Computed values

Task: estimate the PBE result for the point defect Ga_Al in ZnAl₂ [P3̄m1, #164] (5.56% Ga doping, in-plane biaxial strain of -3%, (0001) orientation (pseudocubic {111})).
Answer: unit-cell edge length a 2.741 Å, c-axis length 7.187 Å, average bond length at the dopant site (12 nearest neighbors) 2.820 Å and lattice volume change on a per-atom basis 0.449 %

Q: What does PBE give for Ti₆BSn₂ [P6̄2m, #189]?
A: The unit-cell edge length a is 7.160 Å and the c-axis length is 3.446 Å.

Q: What does r2SCAN give for the point defect C_N in TaMoN₂ [P3̄m1, #164] (25% C doping)?
A: The unit-cell edge length a is 2.910 Å, the c-axis length is 5.767 Å, the average bond length at the dopant site (6 nearest neighbors) is 2.206 Å and the lattice volume change on a per-atom basis is 1.558 %.

Task: estimate the PBE result for the point defect Zn_Mg in MgGeO₃ ilmenite (site fraction 1/8).
Answer: unit-cell edge length a 5.014 Å, c-axis length 13.95 Å, average bond length at the dopant site (6 nearest neighbors) 2.168 Å and lattice volume change on a per-atom basis 0.299 %

Q: What does r2SCAN give for Li₂SiO₃ [Cmc2₁, #36]?
A: The unit-cell edge length a is 9.353 Å, the unit cell dimension b is 5.365 Å and the c-axis length is 4.664 Å.
In the lab, it shows a = 9.394, b = 5.404, c = 4.649 Å (298 K, diffraction, on the paper's own axes).

Q: What does PBEsol give for the point defect Au_Ru in TaRuCoAl [P4mm, #99] (site fraction 1/8)?
A: The unit-cell edge length a is 3.060 Å, the c-axis length is 5.878 Å, the average bond length at the dopant site (14 nearest neighbors) is 2.866 Å and the lattice volume change on a per-atom basis is 0.918 %.

Q: What does PBEsol give for the point defect Ti_Ga in LiGaTe₂ [R3m, #160] (site fraction 1/7)?
A: The unit-cell edge length a is 4.347 Å, the c-axis length is 21.42 Å, the average bond length at the dopant site (4 nearest neighbors) is 2.659 Å and the lattice volume change on a per-atom basis is 0.338 %.

Q: What does PBEsol give for 4H-ZnS [P63mc]?
A: The unit-cell edge length a is 3.785 Å, the c-axis length is 12.39 Å, the density is 4.210 g cm⁻³, the average nearest-neighbor distance is 2.319 Å and the minimum distance between any two atoms is 2.318 Å.
In experiments on it, a = 3.814, c = 12.46 Å (4H). In experiments on ZnS (β, hexagonal 6mm, P63mc), the density is 4.1 g/cm³ (single crystal).